Simulation summary

Formula & Space group & Method & Remark & Result & experimental value \\
\hline
Na1 Nb1 O6 W1 & R3, No. 146 & r²SCAN & - & V/N 13 Å^3/atom & - \\
O6 Pb1 Si1 Te1 & P312, No. 149 & r²SCAN & - & E$_{f}$ -1.8 eV atom⁻¹ & - \\
Cd2 Rh1 & P4/mmm, No. 123 & phonons alone in PBEsol, at 300 K & - & electron MFP at 300 K 27.9 nm & - \\
Hf3 O1 & P6$_{3}$/mmc, No. 194 & r²SCAN & - & V/N 17 Å^3/atom & - \\
Re1 Ru1 Ta2 & Fm$\bar{3}$m, No. 225 & GGA-PBEsol & - & relative temperature coefficient of the electron-phonon resistivity, d(ln ρ)/dT, at 300 K 0.36 % per K & - \\
Nb2BC & Cmcm & GGA-PBE & - & net spin moment 0.0 μ_B/atom & - \\
antifluorite K2O & Fm-3m & HSE06 & - & V/N 22 Å^3/atom & volume 22.22 Å³/atom (diffraction) \\
Al7 Co1 Li3 Ni3 & R$\bar{3}$, No. 148 & r²SCAN & - & net spin moment 0.0 μ_B/atom & - \\
Ag1 Ga1 Ge1 Se4 & I$\bar{4}$, No. 82 & r2SCAN+rVV10 & - & computed electronic band gap 1.7 eV & Ag0.5Ga0.5Ge0.5Se2 (alloy, I-42d): band gap 1.86 eV \\
RbCdF3 & R-3 & r²SCAN & without LO-TO splitting & highest Γ-point phonon frequency 389 1/cm & - \\
Li2AgSi2 & I41/amd & PBEsol with the coupling to phonons & - & Sommerfeld coefficient 2.88 mJ/(mol K²) & - \\
Li2PdP & P63/mmc & r²SCAN & - & volumetric mass density 4.39 g/cm^3; decomposition energy (negative if stable) 10 meV/atom; cohesive energy of the solid 3.38 eV atom⁻¹; electronic density of states at the Fermi level N(E$_{F}$) 0.39 per eV per atom & - \\
As2 Hg3 S12 W7 & P$\bar{6}$, No. 174 & HSE06 & - & V/N 28 Å^3/atom & - \\
KGeSiH & P21/m & r²SCAN & - & V/N 21 Å^3/atom & - \\
GaTeI & P-3m1 & r2SCAN+D4 & - & electron density-of-states effective mass 0.46 m0; minimum interband spacing to the next-higher band over near-edge electron states 0.48 eV; minimum directional electron effective mass 0.23 m0; heaviest principal electron mass 0.72 m0; energy separation to the next conduction band at the CBM 0.59 eV; hole density-of-states effective mass 3.94 m0 & - \\
Ba8Hf7TiO24 & Amm2 & r²SCAN & - & ε(0) 36 & - \\
Na6 S4 Zn1 & P6$_{3}$mc, No. 186 & r2SCAN+rVV10 & - & minimum optical phonon frequency at q = 0 81 1/cm; wavenumber of the highest vibrational mode at the Brillouin zone center with TO–LO splitting 333 1/cm; average frequency ω$_{avg}$ of the polar lattice vibrations 190 1/cm & - \\
FeB-type ZrSi & - & PBEsol, at 300 K with vibrations & - & PBEsol volume at 300 K including vibrational effects 17.43 Å^3/atom & volume 17.41 Å³/atom (diffraction) \\
Br2 Pb1 Zr1 & P$\bar{3}$m1, No. 164 & r2SCAN+rVV10, from the optical spectrum & - & intraband plasma frequency 4.48 eV & - \\
Ba2 Cu1 O4 Tl1 & P4/mmm, No. 123 & r²SCAN & - & volumetric mass density 6.66 g/cm^3; decomposition energy (negative if stable) 95 meV/atom; cohesive energy of the solid 4.43 eV atom⁻¹ & - \\
Li2TiWO6 & R3 & HSE06, of the electrons alone, at long wavelengths & - & double refraction 0.368; n 2.000 & - \\
In1 O4 Re1 & I4$_{1}$/a, No. 88 & r2SCAN+rVV10 & - & computed electronic band gap 1.6 eV & - \\
Al1 Si1 Te1 & R$\bar{3}$m, No. 166 & a calculation of masses (PBEsol's bands fitted to HSE06's, without spin-orbit coupling) & - & assured DOS mass m$_{d}$* for electrons from HSE06 2.35 m0 & - \\
In1 Te1 & P4/nmm, No. 129 & r2SCAN+rVV10 & - & volumetric mass density 6.53 g/cm^3; decomposition energy (negative if stable) 153 meV/atom; cohesive energy of the solid 2.86 eV atom⁻¹; electronic density of states at the Fermi level N(E$_{F}$) 0.43 per eV per atom & In1 Te1 (I4/mcm): density 6.29 g/cm³ (298 K) \\
Hf1 S2 Se1 & P2$_{1}$/m, No. 11 & r2SCAN+rVV10 & - & net spin moment 0.0 μ_B/atom & - \\
I-Cu$_{2}$WS$_{4}$ & - & r2SCAN+D4 & - & net spin moment 0.0 μ_B/atom & - \\
Ca1 Mo1 O3 & Imma, No. 74 & r²SCAN & - & E$_{f}$ -2.6 eV atom⁻¹ & Ca1 Mo1 O3 (Pnma): formation enthalpy -296 kcal/mol, or -2.57 eV/atom (298 K) \\
I3 Sb1 & Cc, No. 9 & r2SCAN+rVV10 & - & E$_{f}$ -0.3 eV atom⁻¹ & I3 Sb1 (BiI3 type, R-3): formation enthalpy -0.249 eV/atom (298 K) \\
Al2 Ga3 Sb4 Si1 & P1, No. 1 & r²SCAN & - & volumetric mass density 4.66 g/cm^3; decomposition energy (negative if stable) 132 meV/atom; cohesive energy of the solid 3.12 eV atom⁻¹; electronic density of states at the Fermi level N(E$_{F}$) 0.37 per eV per atom & - \\
Cr2 Cs1 N1 S2 & Pmm2, No. 25 & r2SCAN+rVV10 & - & E$_{f}$ -1.0 eV atom⁻¹ & - \\
Ca2 In1 O10 Ta3 & P4/mmm, No. 123 & r²SCAN & - & net spin moment 0.0 μ_B/atom & - \\
Ca4 H12 Mg1 Rh3 & Im$\bar{3}$m, No. 229 & r²SCAN & - & V/N 10 Å^3/atom & - \\